Computed values

PbMg8Be7Te16 (#82)
functional: HSEsol
formation enthalpy: -0.68 eV/atom

Cr8Hf7VF48 (#139)
functional: r2SCAN+U
formation enthalpy: -3.47 eV/atom

Ba2CaWO6 (#225)
functional: DFT (r2SCAN)
formation enthalpy: -3.08 eV/atom

AgCO2 (P21/c)
functional: DFT (r2SCAN)
formation enthalpy: -0.84 eV/atom
lab value: formation enthalpy -669 kJ/mol for Ag2C2O4

layered perovskite Ca3Ti2O7
functional: DFT (PBEsol)
formation enthalpy: -3.21 eV/atom
lab value: formation enthalpy -3999.1 kJ/mol (298 K)

LaNi2Si (#166)
functional: DFT (r2SCAN)
formation enthalpy: -0.66 eV/atom

Nd3Cu4Ge4 (Immm)
functional: DFT (PBEsol)
formation enthalpy: -0.64 eV/atom

ErBi2O4Cl (#123)
functional: hybrid DFT (HSE06)
formation enthalpy: -2.08 eV/atom

V3Si (#86), nonmagnetic calculation
functional: DFT (r2SCAN)
formation enthalpy: -0.38 eV/atom
lab value: V3Si (A15, Pm-3n): formation enthalpy -37 kcal/mol (298 K)

Ta2Cu (P4/nmm)
functional: DFT (r2SCAN)
formation enthalpy: 0.03 eV/atom

Sr3Bi4Cu2O12 (P1), no spin
functional: DFT (r2SCAN)
formation enthalpy: -1.59 eV/atom

ScTa63N64 (#225)
functional: DFT (r2SCAN)
formation enthalpy: -1.01 eV/atom

TiGe (#62)
functional: DFT (PBEsol)
formation enthalpy: -0.67 eV/atom

Ca3Co2O7 (#36)
functional: r2SCAN+U
formation enthalpy: -2.13 eV/atom

YFeW2O8 (#2)
functional: r2SCAN+U
formation enthalpy: -2.51 eV/atom

Ti2ZnGa3 (#65)
functional: DFT (r2SCAN)
formation enthalpy: -0.47 eV/atom

Sr2LaFe3O9 (#164)
functional: DFT (r2SCAN)
formation enthalpy: -2.46 eV/atom

Mg3(PO4)2-III
functional: DFT (r2SCAN)
formation enthalpy: -2.84 eV/atom
lab value: Mg3(PO4)2 (P21/c): formation enthalpy -3780 kJ/mol (powder, 298 K, tabulated thermochemical value)

Be15FeS16 (#217)
functional: DFT (r2SCAN)
formation enthalpy: -1.16 eV/atom

CaPdSn (Pnma)
functional: DFT (r2SCAN)
formation enthalpy: -0.84 eV/atom

Hf3As2 (#62)
functional: DFT (r2SCAN)
formation enthalpy: -1.04 eV/atom

Ca3HoPd4 (#123)
functional: DFT (r2SCAN)
formation enthalpy: -0.76 eV/atom

NbV2C2 (#166)
functional: DFT (r2SCAN)
formation enthalpy: -0.57 eV/atom

La2Rh4Ga3 (Cmce)
functional: DFT (r2SCAN)
formation enthalpy: -0.87 eV/atom